In experiments on Nb (Im-3m), the volume is 18.56 Å³/atom (diffraction). According to r²SCAN, Nb (Im-3m) has a volume of 18.3 Å³ per atom.